compound  symmetry  case  functional  remark  result  expt.
Ta4CuNiAl4  Amm2  -  r²SCAN+rVV10  doubtful: it includes the strain energy of another functional's geometry  ΔHf -0.28 eV per atom  -
LaBiO2I2  P4mm  -  r²SCAN  -  conduction-band effective mass 0.27 m_e  -
Na2HgBr3Cl  Amm2  -  BEEF-vdW  doubtful  harmonic mean of the directional hole effective masses 1.596 m_e  -
Cr7Ta  I4/mmm, no. 139  -  PET-OMat-S (machine-learned potential)  without LO-TO splitting  maximum zone-center phonon frequency (no LO-TO splitting) 319 1/cm  -
GeSi2  P-3m1, no. 164  under biaxial strain of -0.5% in the (0001) plane  r²SCANh  -  calculated minimum direct energy gap 2.072 eV  -
Ge4HfSc  Pm, no. 6  -  HSE06  -  density of states within about 0.4 eV of the Fermi energy 0.246 states/eV per atom  -
Sr2CdP2  Cmc21  -  LAK  -  harmonic mean of the directional hole effective masses 0.442 m_e  -
AgScGeO4  I-4  -  PBEsol  -  low-frequency dielectric constant 8.0  -
germanium dioxide  Pnma, no. 62  -  PBEsol  -  cell volume per atom 12.2 A^3/atom  GeO2 (P42/mnm): volume 9.20 Å³/atom (diffraction)
BaZnSiGe2  I4mm  -  PET-OMat-S (machine-learned potential)  -  cell volume per atom 22.4 A^3/atom  -
RbTaO3  Pm-3m  -  HISS+SOC  -  calculated bandgap energy 4.02 eV  -
Rh2AgCu3  P4/mmm  -  SevenNet-l3i5 (machine-learned potential)  doubtful: it relaxed to a cell whose proportions differ from the given one's by over 8%; without LO-TO splitting  maximum zone-center phonon frequency (no LO-TO splitting) 239 1/cm  -
Cu2InGaSe4  I-4  -  PET-OMat-S+D3(BJ) (machine-learned potential)  -  cell volume per atom 23.0 A^3/atom  -
KMgNaP2Zn  Pmm2, no. 25  -  r²SCAN+D3(BJ)  -  average electronic part of the relative permittivity 6.621; zero-frequency electronic refractive index (directional average) 2.573  -
CuNb  P4/mmm, no. 123  -  BEEF-vdW  -  min. optical phonon freq. at Γ (imag. as negative) 172.4 1/cm  -
GeS6Sn2  R-3, no. 148  -  HSE06+D3(BJ)  without LO-TO splitting  maximum zone-center phonon frequency (no LO-TO splitting) 376 1/cm  -
AlCaLi  P-62m, no. 189  -  PBEsol  without LO-TO splitting  maximum zone-center phonon frequency (no LO-TO splitting) 304 1/cm  -
As2In5NP2  R3m, no. 160  under 1 GPa pressure  r²SCAN  -  lattice parameter along the a axis 4.090 angstrom; c lattice constant 50.37 angstrom; mass density 5.461 g/cc; avg. NN distance rNN 2.453 angstrom; shortest bond length from In to its first coordination sphere 2.158 angstrom; distance from In to its farthest first-shell neighbor 2.617 angstrom  -
sodium zinc arsenate  I-4, no. 82  -  LDA  doubtful: it relaxed to a cell whose proportions differ from the given one's by over 8%  harmonic mean of the directional hole effective masses 2.541 m_e  -
SSe2TeZn4  I-42m, no. 121  uniaxially strained by -2% along [001]  PBEsol  without LO-TO splitting  maximum zone-center phonon frequency (no LO-TO splitting) 299 1/cm  -
La2SeSn  P4/mmm, no. 123  -  PBEsol  -  Debye temperature from elastic wave velocities 234.1 K  -
D022 zirconium trialuminide  -  -  HISS  -  min. optical phonon freq. at Γ (imag. as negative) 136.2 1/cm  -
thallium hexachloroplatinate  Fm-3m, no. 225  -  PBEsol  -  VRH shear modulus G 9.44 GPa; VRH-averaged elastic modulus E 24.47 GPa; second-order elastic constant C11 29.65 GPa; second-order elastic constant C12 15.28 GPa; second-order elastic constant C44 11.33 GPa  -
MgSSe3Sn3  R3m, no. 160  -  HSE06  -  calculated bandgap energy 0.00 eV  -
As4BeGeSiZn  I-4, no. 82  -  r²SCAN  -  calculated minimum direct energy gap 1.508 eV  -
Mg2S3Se2Zn3  Cm, no. 8  -  BLYP  -  ΔHf -1.09 eV per atom  -
Ta3VN2  P3m1  -  PET-OMat-S (machine-learned potential)  -  ΔHf -0.85 eV per atom  -
Br2ClH3I3K3  P1, no. 1  -  PBEsol  doubtful  cell volume per atom 36.8 A^3/atom  -
MoS6TaZr  P3m1, no. 156  -  rVV10  -  mass density 5.098 g/cc; avg. NN distance rNN 2.513 angstrom; lattice parameter along the a axis 3.391 angstrom; c lattice constant 18.33 angstrom; average distance from the Zr site to its 6 nearest neighbors 2.554 angstrom  -
BaGaGe  P-6m2, no. 187  -  r²SCAN  -  mass density 5.580 g/cc; avg. NN distance rNN 2.859 angstrom; lattice parameter along the a axis 4.327 angstrom; c lattice constant 5.133 angstrom; average distance from the Ga site to its 3 nearest neighbors 2.498 angstrom  -
Bi2SSe2  Pnnm  -  MACE-MPA-0 (machine-learned potential)  -  ΔHf -0.34 eV per atom  -
Ag4CoNi  P4/mmm, no. 123  -  r²SCAN+rVV10  -  density of states within about 0.2 eV of the Fermi energy 0.599 states/eV per atom; spin polarization near the Fermi level -43.64 %; largest local magnetic moment (spin contribution) 2.084 Bohr magnetons  -